Simulation summary

BiSb3Se4Te2 [Cm, #8], S atom occupying a Se lattice site (S_Se) (site 2 of 4), 1 in 12 | rVV10 | lattice parameter a 7.353 Å | unit-cell parameter b 4.242 Å | c lattice constant 19.60 Å | mean distance between the dopant and its 3 nearest neighbours 2.748 Å | relative variation of the volume per atom -0.543 %
Rh3NiAl6 [P3m1] | r2SCAN | lattice parameter a 4.119 Å | c lattice constant 10.14 Å
InAlP2 [Aem2], Sn substituting for In (site 1 of 2), 1 in 8 | r2SCAN | lattice parameter a 8.108 Å | unit-cell parameter b 8.023 Å | c lattice constant 11.30 Å | mean distance between the dopant and its 4 nearest neighbours 2.582 Å | relative variation of the volume per atom 0.132 %
CdRb2Cl2Br2 [I4/mmm, #139], Te atom occupying a Br lattice site (Te_Br), 1 in 10 | r2SCAN | lattice parameter a 5.279 Å | c lattice constant 17.01 Å | d_avg (doped site to nearest atom) 2.821 Å | relative variation of the volume per atom 1.422 %
hexagonal tungsten disilicide [P6222, #180], Rh atom occupying a W lattice site (Rh_W), 1 in 9 | r2SCAN | lattice parameter a 4.589 Å | c lattice constant 6.596 Å | mean distance between the dopant and its 10 nearest neighbours 2.627 Å | relative variation of the volume per atom 0.537 %
ordered In0.6Al0.4P [C2, #5] | HSE06 | lattice parameter a 12.76 Å | unit-cell parameter b 5.723 Å | c lattice constant 9.027 Å | angle between the a and c axes of the conventional cell 134.9 deg
Al5AuNi2 [P2, #3] | r2SCAN | lattice parameter a 4.642 Å | unit-cell parameter b 5.292 Å | c lattice constant 4.724 Å | volumetric mass density 6.697 g/cm³ | ⟨d_NN⟩ 2.573 Å | average distance d_avg from Au to the 12 nearest atoms 2.707 Å
InY3O [P63/mmc, #194], S atom occupying an O lattice site (S_O), 1 in 6 | r2SCAN | lattice parameter a 6.854 Å | c lattice constant 5.665 Å | mean distance between the dopant and its 6 nearest neighbours 2.593 Å | relative variation of the volume per atom 3.295 %
ordered TaAs0.4P0.6 [P-6m2, #187], Al atom occupying an As lattice site (Al_As), 1 in 6 | r2SCAN | lattice parameter a 3.320 Å | c lattice constant 17.16 Å | mean distance between the dopant and its 6 nearest neighbours 2.693 Å | relative variation of the volume per atom -0.049 %
Sn5La2 [P2/m, #10], Ba atom occupying a La lattice site (Ba_La) (12-fold site), 1 in 8 | PBEsol | lattice parameter a 4.649 Å | unit-cell parameter b 4.712 Å | c lattice constant 17.67 Å | mean distance between the dopant and its 12 nearest neighbours 3.383 Å | relative variation of the volume per atom 1.238 %
K2TeBr4I2 [C2/m, #12] | HSE06 | lattice parameter a 13.68 Å | unit-cell parameter b 7.802 Å | c lattice constant 8.023 Å | volumetric mass density 3.638 g/cm³ | ⟨d_NN⟩ 2.922 Å | angle between the a and c axes of the conventional cell 123.8 deg
AgTeF6 [P-31c, #163], O atom occupying a F lattice site (O_F), 1 in 24 | PBEsol | lattice parameter a 5.684 Å | c lattice constant 10.42 Å | d_avg (doped site to nearest atom) 1.810 Å | relative variation of the volume per atom -1.835 %
Ba3FeBi2O9 [P-3m1] | r2SCAN | lattice parameter a 5.943 Å | c lattice constant 7.306 Å
beta-hafnium molybdate [C2/c, #15], Ta atom occupying a Hf lattice site (Ta_Hf), 1 in 4 | r2SCAN | lattice parameter a 11.45 Å | unit-cell parameter b 7.817 Å | c lattice constant 7.416 Å | mean distance between the dopant and its 8 nearest neighbours 2.120 Å | relative variation of the volume per atom -1.162 %
Ga8PAs6Sb [Cm, #8], Ge atom occupying an As lattice site (Ge_As) (site 4 of 6), 8.33% Ge | r2SCAN | lattice parameter a 26.53 Å | unit-cell parameter b 3.997 Å | c lattice constant 7.013 Å | mean distance between the dopant and its 4 nearest neighbours 2.425 Å | relative variation of the volume per atom 0.000 %
BiPd3 [Pmma, #51], P atom occupying a Bi lattice site (P_Bi) (site 2 of 2), 1 in 8 | r2SCAN | lattice parameter a 9.320 Å | unit-cell parameter b 5.741 Å | c lattice constant 5.097 Å | mean distance between the dopant and its 12 nearest neighbours 2.886 Å | relative variation of the volume per atom -1.277 %
zincblende zinc sulfide [F-43m, #216], Bi atom occupying a S lattice site (Bi_S), 1 in 16 | r2SCAN | lattice parameter a 5.444 Å | mean distance between the dopant and its 4 nearest neighbours 2.601 Å | relative variation of the volume per atom 3.103 %
CuLuSrSe3 [Cmcm, #63] | r2SCAN | lattice parameter a 4.044 Å | unit-cell parameter b 13.52 Å | c lattice constant 10.43 Å [observed: a = 4.05, b = 13.457, c = 10.402 Å (on the paper's own axes)]
ErSeI [Pmmn, #59] | rVV10 (remark: not the ground state) | lattice parameter a 4.223 Å | unit-cell parameter b 5.671 Å | c lattice constant 8.671 Å | volumetric mass density 5.968 g/cm³ | ⟨d_NN⟩ 2.917 Å | average interlayer spacing 8.671 Å
CrLiRbO4 [P31c, #159], F atom occupying an O lattice site (F_O) (5-fold site), 1 in 24 | r2SCAN | lattice parameter a 5.383 Å | c lattice constant 9.164 Å | d_avg (doped site to nearest atom) 1.822 Å | relative variation of the volume per atom 0.414 %
PdPtCo2Si2 [P-4m2, #115] | r2SCAN | lattice parameter a 3.863 Å | c lattice constant 5.467 Å | volumetric mass density 9.682 g/cm³ | ⟨d_NN⟩ 2.365 Å | average distance d_avg from Pt to the 4 nearest atoms 2.363 Å
Cu3SbSe4 [I-42m], Mo substituting for Cu (site 1 of 2), 16.7% Mo | r2SCAN | lattice parameter a 5.883 Å | c lattice constant 10.91 Å | mean distance between the dopant and its 4 nearest neighbours 2.390 Å | relative variation of the volume per atom 4.287 %
Co2FeAl [Fm-3m], W substituting for Co, 1 in 16 | PBEsol | lattice parameter a 5.658 Å | mean distance between the dopant and its 8 nearest neighbours 2.521 Å | relative variation of the volume per atom 1.692 %
Mg2BiVO6 [Cmcm], Cl substituting for O (4-fold site), 1 in 24 | r2SCAN | lattice parameter a 8.019 Å | unit-cell parameter b 12.19 Å | c lattice constant 5.577 Å | mean distance between the dopant and its 4 nearest neighbours 2.603 Å | relative variation of the volume per atom 2.596 %
Nb3TeCl7 [P-3m1] | r2SCAN+D3(BJ) | lattice parameter a 6.893 Å | c lattice constant 12.66 Å | volumetric mass density 4.173 g/cm³ | ⟨d_NN⟩ 2.499 Å | average interlayer spacing 6.329 Å
gallium (Ga), (010)-cut slab, about 12 Å thick | PBEsol | lattice parameter a 2.778 Å | unit-cell parameter b 3.246 Å | ⟨d_NN⟩ 2.728 Å | thickness t measured between outermost atomic centres 10.21 Å
ordered Ga0.375Al0.625As [Pmm2, #25] | r2SCAN | lattice parameter a 4.016 Å | unit-cell parameter b 8.026 Å | c lattice constant 11.34 Å
Ga2GeS [I-42d, #122], As atom occupying a Ge lattice site (As_Ge), 1 in 8 | r2SCAN | lattice parameter a 5.605 Å | c lattice constant 11.34 Å | mean distance between the dopant and its 4 nearest neighbours 2.466 Å | relative variation of the volume per atom 0.891 %
Zn9Sc2Ca [C2/m, #12] | r2SCAN | lattice parameter a 9.128 Å | unit-cell parameter b 5.270 Å | c lattice constant 8.895 Å
Hg3Cd4Te7 [Cm, #8] | r2SCAN | lattice parameter a 8.042 Å | unit-cell parameter b 4.643 Å | c lattice constant 26.64 Å
ordered Zr0.5Ti0.5Se2 [P2/m, #10], Sb atom occupying a Se lattice site (Sb_Se) (next to 2 Ti and 1 Zr), 1 in 16 | r2SCAN+D3(BJ) | lattice parameter a 6.022 Å | unit-cell parameter b 3.681 Å | c lattice constant 6.377 Å | mean distance between the dopant and its 3 nearest neighbours 2.832 Å | relative variation of the volume per atom -0.516 %
palladium ditelluride (PdTe2) [P-3m1, #164], Ga atom occupying a Pd lattice site (Ga_Pd), 1 in 9 | r2SCAN | lattice parameter a 4.068 Å | c lattice constant 5.277 Å | mean distance between the dopant and its 6 nearest neighbours 2.781 Å | relative variation of the volume per atom 0.982 %